First-principles data

formula  symmetry  case  measured  functional  result
rhombohedral Ag3AsSe3  R3c  +1.5% biaxial strain in the (0001) plane  -  mBJ  calculated lowest direct bandgap 1.504 eV
rhombohedral Al7P4Sb3  R3  -1% biaxial strain in the (11-20) plane  -  TPSSh  calculated lowest direct bandgap 2.096 eV
cristobalite-type germanium oxide  P4_12_12  +2.4% biaxial strain in the (100) plane  unstrained GeO2 (rutile, P42/mnm): optical gap = 5.35 eV (direct-allowed transition)  hybrid DFT (HSE06)  calculated lowest direct bandgap 5.524 eV; harmonic average of the effective mass of holes over crystal directions 2.812 m0; strain energy Es 2.365 meV atom⁻¹; average in-plane stress (tensile positive) 1.157 GPa
trigonal ScAl6BN8  P3m1  -  -  DFT (r2SCAN)  calculated lowest direct bandgap 3.426 eV
triclinic Zn5HgSe6  P1  -  -  DFT-LDA  calculated lowest direct bandgap 0.409 eV
orthorhombic YScGaN3  Imm2  -  -  hybrid DFT (HSE06)  calculated lowest direct bandgap 2.789 eV
rock-salt BaO  Fm-3m  +3% shear strain between [001] and [110]  unstrained BaO (NaCl type, Fm-3m): smallest direct gap = 3.98 eV (single crystal, 2 K, direct gap at X point)  GLLB-SC  calculated lowest direct bandgap 4.570 eV
triclinic Cs2AlGaC4O12  P-1  -  -  DFT-LDA  calculated lowest direct bandgap 3.994 eV
Ga4AlBP4Sb2  Cm  -  -  HSEsol  calculated lowest direct bandgap 1.588 eV; harmonic average of the effective mass of holes over crystal directions 0.206 m0
monoclinic Cd8S6TeSe  Pm  -  -  DFT (r2SCAN)  calculated lowest direct bandgap 0.569 eV
monoclinic SnGeSTe  Pm  -3% uniaxial strain along [010]  -  r2SCAN0  calculated lowest direct bandgap 1.896 eV
LiTaS3  Pnma  -  -  OFR2  calculated lowest direct bandgap 0.735 eV
tetragonal BaCuSeF  P4/nmm  on the lattice of BaCuTeF  BaCuSeF (P4/nmm): band gap = 3.0 eV (298 K, bulk, undoped)  PBE0  calculated lowest direct bandgap 3.056 eV
CdZn5SSe5  P3m1  -0.8% uniaxial strain along [11-20]  -  DFT (r2SCAN)  calculated lowest direct bandgap 1.757 eV
monoclinic YLuH2O2S2  Pm  -  -  BLYP  calculated lowest direct bandgap 3.120 eV
orthorhombic CCl2F3I  Cmce  +2.4% uniaxial strain along [001], other dimensions held  -  rev-vdW-DF2  calculated lowest direct bandgap 1.994 eV
rhombohedral CdZrO3 (cadmium zirconate)  R-3  -  -  rMS-RPBEl  calculated lowest direct bandgap 3.654 eV
tetragonal In2PAs  P-4m2  -  -  hybrid DFT (HSE06)  calculated lowest direct bandgap 0.637 eV
orthorhombic Au2TlInS4  P222_1  -  -  MGGAC  calculated lowest direct bandgap 0.574 eV
MgZn2Se2Te  P3m1  -  -  TASK  calculated lowest direct bandgap 1.772 eV
cubic LuNiSb  F-43m  on the lattice of ScNiSb  -  WC  calculated lowest direct bandgap 1.398 eV
In2AlAs3  Imm2  -  -  GW (G0W0@PBE)  calculated lowest direct bandgap 0.955 eV
tetragonal LaBi2O4Cl  P4/mmm  -  LaBi2O4Cl (P21/c): band gap = 2.79 eV (powder, optical absorption edge)  hybrid DFT (HSE06)  calculated lowest direct bandgap 2.719 eV; harmonic average of the effective mass of holes over crystal directions 0.938 m0; median energy of optical transitions 7.476 eV
NaLiCa2Br6  R3  -  -  HSEsol  calculated lowest direct bandgap 5.673 eV
monoclinic Ba2Bi2O7  C2/m  -3.6% biaxial strain in the (010) plane, other dimensions held  -  GW (G0W0@r2SCAN)  calculated lowest direct bandgap 3.342 eV
monoclinic aluminium niobate  -  -  -  GW (G0W0@HSE06)  calculated lowest direct bandgap 6.482 eV
BaPb2O3  C2/c  at 2 GPa  -  evGW0@PBEsol  calculated lowest direct bandgap 2.757 eV; median energy of optical transitions 6.190 eV
monoclinic W4S3Se5  Pm  +1.6% biaxial strain in the (001) plane, other dimensions held  -  r2SCAN+D3(BJ)  calculated lowest direct bandgap 1.349 eV
monoclinic C8H8Br4  P2_1/c  +1.5% biaxial strain in the (001) plane  -  HSE06+D3  calculated lowest direct bandgap 4.587 eV; harmonic average of the effective mass of holes over crystal directions 1.692 m0; strain energy Es 0.194 meV atom⁻¹; average in-plane stress (tensile positive) 0.220 GPa
triclinic Li2AgAuAs4  P1  on the lattice of Li2AgAuP4  -  hybrid DFT (HSE06)  calculated lowest direct bandgap 0.761 eV
triclinic C4H12F4O2S2Sn2  P-1  at 6 GPa  -  rVV10  calculated lowest direct bandgap 3.687 eV
MgCd2Te3  Cm  on the lattice of MgZn2Te3  -  HSEsol  calculated lowest direct bandgap 2.533 eV